DFT results

Compound  Symmetry  Case  Theory  Remark  Result  measured
ordered Cd0.5Hg0.5BeS2  P3m1  -  MACE-MPA-0 (machine-learned potential)  -  ΔHf -0.57 eV/atom  -
ordered Cd0.5Zn0.5S  P3m1  -  DFT-PBEsol  -  electron effective mass m* 0.14 m_e  -
ordered Ga1.5Al0.5O3  Cm  -  DFT-PBE  -  harmonic average of the effective mass of holes over crystal directions 4.292 m_e  -
InO6Sc2Y  R32  P = 16 GPa  PBEsol0  -  calculated VBM–CBM gap 4.62 eV  -
zinc-blende AlN  -  -  DFT-PBEsol  -  total (electronic + ionic) dielectric constant 8.5  AlN (F-43m): static permittivity 8.07 (film, from the ellipsometric dielectric function)
O6Si2SnZn  C2/c  -  SCAN  -  calculated VBM–CBM gap 3.59 eV  -
Ti2CdPb  Pmmm  -1.5% biaxial strain in the (001) plane  DFT-PBEsol  -  DOS near EF (about ±0.2 eV) 0.819 states/eV per atom; mean magnitude of the group velocity on the Fermi surface 3.082 10⁵ m/s; total energy per atom referenced to zero strain 5.444 meV per atom; average in-plane stress (tensile positive) -3.011 GPa  -
TaNi2  I4/mmm  +0.75% biaxial strain in the (100) plane  MACE-MPA-0 (machine-learned potential)  -  total energy per atom referenced to zero strain 1.170 meV per atom; average in-plane stress (tensile positive) 1.848 GPa  -
YGe2SbTe5  P3m1  -  HSE03  -  calculated smallest direct gap 0.721 eV  -
AlBInN3  P3m1  -  PET-OMat-S (machine-learned potential)  -  elastic stiffness c11 -6080 GPa; elastic stiffness c12 6444 GPa; elastic stiffness c13 114.3 GPa; elastic stiffness c33 432.2 GPa; elastic stiffness c44 -101.1 GPa  -
CdCu2Te4Ti  I-42m  uniaxial [110] strain of +0.5%  DFT-PBEsol  doubtful: the gap is so narrow that the bands may be inverted  electron effective mass m* 0.71 m_e  -
MgSn5O6  P4mm  -  PBE+D3(BJ)  -  volume per atom 17.3 Å3/atom  -
Ga2La  P6/mmm  -  DFT-r2SCAN  -  DOS near EF (about ±0.2 eV) 0.461 states/eV per atom; mean magnitude of the group velocity on the Fermi surface 5.212 10⁵ m/s  -
Mg2TiSiO6  R3  +3% uniaxial strain along [0001], other dimensions held  PBE0  doubtful: it includes the strain energy of another functional's geometry  total energy per atom referenced to zero strain 16.77 meV per atom  -
ordered Cd0.5Hg0.5S  P-4m2  -  DFT-PBE  -  calculated smallest direct gap 0.223 eV  -
ordered Ga0.5Al0.5N  P4/mmm  constrained to the ScAlN2 lattice  PBEsol0  -  calculated smallest direct gap 3.139 eV  -
Al3TaTi2  Pmmm  ε_biax = +1% in the (100) plane  revTPSS  -  calculated VBM–CBM gap 0.00 eV  -
Sb3ScSe2Te4  -  two-dimensional structure, uniaxially strained in-plane by +4.8%, normal to a shortest lattice vector, remaining dimensions unchanged  DFT-PBE  doubtful  conduction band minimum below the vacuum level 4.25 eV  -
FeLiNbO4  Imma  collinear AFM, moments changing sign from one (110) plane to the next  DFT-PBE  -  density ρ 4.502 g/cc; mean nearest-neighbour (NN) spacing 2.024 angstrom  -
LiBiO3  R-3  -  DFT-PBE  doubtful  total (electronic + ionic) dielectric constant 15.1  -
B3N4Sc  Pmm2  -  DFT (LDA)  -  DOS near EF (about ±0.2 eV) 0.114 states/eV per atom  -
ordered ZnIn0.5Ga1.5O4  R-3m  -  DFT-r2SCAN  doubtful  harmonic average of the effective mass of holes over crystal directions 1.921 m_e  -
O4TaV  Pnc2  -  DFT-PBEsol  -  volume per atom 10.7 Å3/atom  -
PtSSe  -  two-dimensional structure  DFT (LDA)  doubtful  conduction band minimum below the vacuum level 5.06 eV  -